First-principles data

crystal & space group & case & functional & remark & V/N [Å3/atom] & measured \\
\hline
CoFe7 & R-3m, rhombohedral & - & SevenNet-l3i5 (machine-learned potential) & - & 11 & - \\
anti-CdI2-type Ti2O & P-3m1, trigonal & under uniaxial strain of +2% in the [1-100] direction & GFN1-xTB (tight binding) & - & 13 & - \\
TiV4C4 & I4/m, tetragonal & - & r²SCAN & - & 10 & - \\
Pd2Co2Sr3BaN2 & Fmmm, orthorhombic & - & PET-MAD-S 1.6 (machine-learned potential) & - & 21 & - \\
Ga3Sr2Ba & P-1, triclinic & - & r2SCAN+SOC & - & 36 & - \\
TaLaN2O & Ima2, orthorhombic & - & SevenNet-0 (machine-learned potential) & doubtful & 13 & - \\
Ni6Zr2HfSc3 & C2/m, monoclinic & under biaxial strain of -1% in the (001) plane & PBEsol & - & 15 & - \\
beta-ZrSi & Cmcm, orthorhombic & under uniaxial strain of -1.2% in the [010] direction & r2SCAN+SOC & - & 17 & unstrained ZrSi (Cmcm): volume = 17.49 Å³/atom (diffraction) \\
Al3GaP2As2 & Pmm2, orthorhombic & under 1.5 GPa pressure & r²SCAN & - & 21 & - \\
Zn2SnCdTe4 & I-4, tetragonal & - & PET-OMat-S (machine-learned potential) & - & 35 & - \\
Pt5Ta & C2/m, monoclinic & under biaxial strain of +3% in the (001) plane & vdW-DF3-opt2 & - & 16 & - \\
AgLiTe & Cmme, orthorhombic & - & PET-OMat-S+D3(BJ) (machine-learned potential) & doubtful: it relaxed to a cell whose proportions differ from the given one's by over 8% & 25 & - \\